- YScSb4 (space group Amm2), -2.4% biaxial strain in the (100) plane: PBE cell volume per atom 26 Å³ per atom
- Cu3Ni (space group I4/mmm), -2% uniaxial strain along [100]: PET-MAD-S 1.6 (machine-learned potential) cell volume per atom 11 Å³ per atom
- hexagonal PtScMgSi (space group P63mc), [1-100] axis strained uniaxially by -4.5%: PBEsol cell volume per atom 17 Å³ per atom
- rhombohedral BiLiO3 (space group R-3c): SevenNet-0+D3(BJ) (machine-learned potential) cell volume per atom 12 Å³ per atom
- orthorhombic ZnHgCdSe3 (space group Imm2): r2SCAN cell volume per atom 27 Å³ per atom
- trigonal NbTiBa2Se6 (space group P-3m1): PBEsol cell volume per atom 25 Å³ per atom
- Co2ZrSi2 (space group I4/mmm), -1% biaxial strain in the (110) plane: PBE cell volume per atom 13 Å³ per atom
- orthorhombic In2CuAg5 (space group Pmm2), [010] axis strained uniaxially by +2%: PET-OMAD-S (machine-learned potential) cell volume per atom 17 Å³ per atom
- α-LiFeO2-type InLiO2, +3.6% biaxial strain parallel to (001): PET-MAD-S 1.6 (machine-learned potential) cell volume per atom 11 Å³ per atom
- Zn4SSe2Te (space group P3m1), +0.8% biaxial strain in the (0001) plane: PBE cell volume per atom 24 Å³ per atom
- PdNi3 (space group Fm-3m): PET-OMat-S (machine-learned potential) cell volume per atom 12 Å³ per atom
- orthorhombic MoWSe4 (space group Pmn21): LDA cell volume per atom 20 Å³ per atom
- hexagonal NbHfN2 (space group P-6m2), +0.5% biaxial strain parallel to (0001): PET-OMat-S (machine-learned potential) cell volume per atom 11 Å³ per atom
- wurtzite MgTe, -0.5% biaxial strain parallel to (0001): r2SCAN cell volume per atom 34 Å³ per atom [experiment: unstrained MgTe (P63mc): volume 33.00 Å³/atom (diffraction)]
- orthorhombic Ga3Pt5 (space group Cmmm), 10 GPa: PET-MAD-S 1.6 (machine-learned potential) cell volume per atom 14 Å³ per atom [experiment: Ga3Pt5 (Cmmm) at ambient pressure: volume 14.74 Å³/atom (diffraction)]
- monoclinic MoSTe (space group Cm), [001] axis strained uniaxially by +4.5%: PET-OMat-S+D3(BJ) (machine-learned potential) cell volume per atom 22 Å³ per atom